1. InPO4 (space group Pnma): derived from a search for surface states (r²SCAN) fraction of the bulk semilocal band gap retained at the surface 74 %
2. Ba24Th7TiS56 (space group Amm2): r²SCAN+rVV10 formation enthalpy -2.00 eV/atom
3. Ni3Al2Se6 (space group P-3m1): r²SCAN+rVV10 density 5.30 g cm⁻³, atomisation energy per atom 4.13 eV/atom
4. Ba6Mg7F26 (space group Immm), (0 0 1) surface plane: r²SCAN+rVV10 surface energy σ 0.82 J/m²
5. SrLa3V4O12 (space group Pm): r²SCAN magnetic moment 0.00 Bohr magnetons per atom
6. Li2Mg5BeIn2Te10 (space group P1): derived from HSE06, and from the study of doping limits (r²SCAN+rVV10, against HSE06's band edges) energy span from the hole-doping limit to the electron-doping limit 0.65 eV
7. GdCd7Zn8AsTe7Se8 (space group R3m): r²SCAN+rVV10 bulk modulus 53 GPa
8. ordered Ba0.75Sr0.25Ag2SiS4 (space group F222), (0 1 0) surface plane: r²SCAN+rVV10 surface energy σ 0.54 J/m²
9. Zr3Ni2Si3 (space group P-62m): r²SCAN density 6.04 g cm⁻³, energy above the lowest-energy combination of other phases 241 meV atom⁻¹, atomisation energy per atom 5.76 eV/atom, D(EF) 0.63 per eV per atom
10. FeNi2 (space group Cmcm): r²SCAN largest atomic magnetic moment 3.06 μB, Js 1.50 T, unsigned degree of spin polarisation at EF 47 %, FM stabilisation energy against the most favourable competing order 48 meV per magnetic atom; vs expt.: FeNi2 (alloy, Fm-3m): saturation moment per atom = 1.444 μB (2 K, SQUID)
11. TiWC2 (space group R-3m), dilute Cu impurity: r²SCAN solution energy of Cu 2.45 eV, enthalpy of solution of Cu at saturation 2.45 eV, ΔV per Cu atom 8.5 Å³, solution enthalpy difference (at saturation minus from the element) 0.00 eV
12. CaCo2B2 (space group Fddd): r²SCAN magnetic moment 0.00 Bohr magnetons per atom
13. KTiAs2 (space group P63/mmc): r²SCAN rigidity modulus 21 GPa, Young's modulus 54 GPa
14. Cr10Rh3Al2 (space group I4/mmm): r²SCAN formation enthalpy -0.15 eV/atom
15. NiAl2O4 (space group Imma): r²SCAN+U largest atomic magnetic moment 1.67 μB, Js 0.00 T, FM stabilisation energy against the most favourable competing order -7 meV per magnetic atom
16. Fe3Pd (space group P4/nmm): r²SCAN rigidity modulus 60 GPa, Young's modulus 160 GPa
17. Ra3Pb6Te2Se7 (space group P-31m), (10-12) surface plane: r²SCAN+rVV10 surface energy σ 0.46 J/m²
18. GeSi8C9 (space group P31m): r²SCAN+rVV10 magnetic moment 0.00 Bohr magnetons per atom
19. BaLaCuO2(BO3) (space group P4bm): r²SCAN rigidity modulus 60 GPa, Young's modulus 154 GPa
20. YTh2N2 (space group P-3m1), (01-12) surface plane: r²SCAN work function 2.59 eV
21. Ta3Re2 (space group I4/mmm), (112) surface: r²SCAN surface energy σ 3.51 J/m²
22. Hf4MnOs2Ir (space group P4/mmm), (1 0 1) surface plane, non-spin-polarized: r²SCAN surface energy σ 2.84 J/m²
23. Dy2Mg2NiCuBi4 (space group R3m): HSE06+D3 cell volume per atom 23.4 Å³/atom
24. W3Os2SiC (space group Fd-3m), (111) surface: GGA-PBEsol surface energy σ 2.85 J/m²
25. ordered MgHf0.5Ti0.5N2 (space group C2): an optimally tuned hybrid with spin-orbit coupling calculated band gap Eg 1.81 eV
26. K2Li2TiO4 (space group P21/c), (100) surface: r²SCAN surface energy σ 0.31 J/m²
27. Mg5CdS6 (space group C2/m): r²SCAN cell volume per atom 18.1 Å³/atom
28. NbWB (space group Fmmm): r²SCAN cell volume per atom 12.9 Å³/atom
29. MnHfO3 (space group R3c): r²SCAN+U magnetic moment 0.00 Bohr magnetons per atom
30. Ti5IrO12 (space group Cmmm): r²SCAN+U magnetic moment 0.00 Bohr magnetons per atom
31. Sm3Os4Ge13 (space group Pm-3n), (2 1 1) surface plane: r²SCAN surface energy σ 1.33 J/m²
32. Ba4VN4 (space group P-1): HSE calculated band gap Eg 0.37 eV